First-principles data

## rhombohedral Ca2LaNbO6 (space group R3), at 8 GPa
DFT-r2SCAN results
a-axis lattice constant: 5.699 Å
cell parameter along the c axis: 14.44 Å
mass per unit volume: 5.002 g/cm^3
mean nearest-neighbour distance: 2.072 Å
shortest center-to-vertex distance in the O coordination polyhedron: 1.941 Å
longest O–neighbour distance in the first coordination sphere: 2.350 Å

## InAl4P4As (space group R3m), -1% uniaxial strain along [1-100]
DFT-r2SCAN results
a-axis lattice constant: 3.934 Å
cell parameter along the c axis: 48.66 Å
mass per unit volume: 3.200 g/cm^3
mean nearest-neighbour distance: 2.391 Å
shortest center-to-vertex distance in the In coordination polyhedron: 2.485 Å
longest In–neighbour distance in the first coordination sphere: 2.553 Å

## rhombohedral ordered Sc0.6Al0.4N (space group R-3m)
DFT-HSE06 results
a-axis lattice constant: 3.061 Å
cell parameter along the c axis: 37.19 Å
mass per unit volume: 4.272 g/cm^3
mean nearest-neighbour distance: 2.139 Å
shortest center-to-vertex distance in the N coordination polyhedron: 2.097 Å
longest N–neighbour distance in the first coordination sphere: 2.204 Å

## orthorhombic ordered Cd0.5Zn0.5Se0.5Te0.5 (space group I212121)
DFT-r2SCAN results
a-axis lattice constant: 6.142 Å
unit cell dimension b: 6.157 Å
cell parameter along the c axis: 12.09 Å
mass per unit volume: 5.586 g/cm^3
mean nearest-neighbour distance: 2.574 Å

## YCuP (space group P-6m2)
DFT-PBEsol results
a-axis lattice constant: 3.894 Å
cell parameter along the c axis: 3.892 Å
mass per unit volume: 5.960 g/cm^3
mean nearest-neighbour distance: 2.490 Å

## orthorhombic B4P2AsSb (space group Amm2), at 7.5 GPa
DFT-r2SCAN results
a-axis lattice constant: 3.317 Å
unit cell dimension b: 6.646 Å
cell parameter along the c axis: 9.451 Å
mass per unit volume: 4.812 g/cm^3
mean nearest-neighbour distance: 1.992 Å
shortest center-to-vertex distance in the As coordination polyhedron: 2.045 Å

## tetragonal ScZrN2 (space group P4/mmm), -1.5% uniaxial strain along [110]
DFT-r2SCAN results
a-axis lattice constant: 3.193 Å
cell parameter along the c axis: 4.545 Å
mass per unit volume: 5.886 g/cm^3
mean nearest-neighbour distance: 2.237 Å
shortest center-to-vertex distance in the N coordination polyhedron: 2.237 Å
longest N–neighbour distance in the first coordination sphere: 2.278 Å

## YFe2GeSi (space group I4mm), +0.75% biaxial strain in the (001) plane
DFT-PBEsol results
a-axis lattice constant: 3.967 Å
cell parameter along the c axis: 9.564 Å
mass per unit volume: 6.649 g/cm^3
mean nearest-neighbour distance: 2.417 Å
shortest center-to-vertex distance in the Si coordination polyhedron: 2.235 Å
longest Si–neighbour distance in the first coordination sphere: 2.235 Å

## CaNiN (space group P42/mmc)
DFT-r2SCAN results
a-axis lattice constant: 3.524 Å
cell parameter along the c axis: 7.050 Å
mass per unit volume: 4.277 g/cm^3
mean nearest-neighbour distance: 2.006 Å
expt.: a = 3.581, c = 7.01 Å (diffraction)

## orthorhombic K2CaH3F (space group Immm), +1% biaxial strain in the (001) plane
DFT-HSE06 results
a-axis lattice constant: 4.451 Å
unit cell dimension b: 4.469 Å
cell parameter along the c axis: 14.00 Å
mass per unit volume: 1.673 g/cm^3
mean nearest-neighbour distance: 2.367 Å
shortest center-to-vertex distance in the H coordination polyhedron: 2.226 Å

## orthorhombic ordered In0.25Ga0.75As (space group Amm2)
DFT-r2SCAN results
a-axis lattice constant: 4.085 Å
unit cell dimension b: 8.178 Å
cell parameter along the c axis: 11.57 Å
mass per unit volume: 5.359 g/cm^3
mean nearest-neighbour distance: 2.476 Å

## monoclinic CaV2O6 (space group C2/m), -1% uniaxial strain along [001]
DFT-r2SCAN results
remark: doubtful: two programs disagree under PBEsol
a-axis lattice constant: 10.16 Å
mass per unit volume: 3.111 g/cm^3
expt.: CaV2O6 (C2/m): a = 10.063, b = 3.674, c = 7.04 Å (powder, synchrotron X-ray diffraction, on the paper's own axes)

## rhombohedral MnRu2Al (space group R-3m)
DFT-r2SCAN results
a-axis lattice constant: 4.208 Å
cell parameter along the c axis: 10.28 Å
mass per unit volume: 8.976 g/cm^3
mean nearest-neighbour distance: 2.570 Å

## tetragonal TbAgTe2 (space group P-421m), at 1 GPa
DFT-PBEsol results
a-axis lattice constant: 6.920 Å
cell parameter along the c axis: 9.308 Å
mass per unit volume: 7.779 g/cm^3
mean nearest-neighbour distance: 2.879 Å
shortest center-to-vertex distance in the Ag coordination polyhedron: 2.853 Å
longest Ag–neighbour distance in the first coordination sphere: 2.853 Å

## tetragonal SrAcGaO4 (space group I4mm)
DFT-r2SCAN results
a-axis lattice constant: 3.866 Å
cell parameter along the c axis: 13.03 Å
mass per unit volume: 7.649 g/cm^3
mean nearest-neighbour distance: 2.168 Å

## CsRbAgSb (space group Ama2)
DFT-r2SCAN results
a-axis lattice constant: 6.719 Å
unit cell dimension b: 8.488 Å
cell parameter along the c axis: 11.35 Å
mass per unit volume: 4.597 g/cm^3
mean nearest-neighbour distance: 3.256 Å
shortest center-to-vertex distance in the Ag coordination polyhedron: 2.698 Å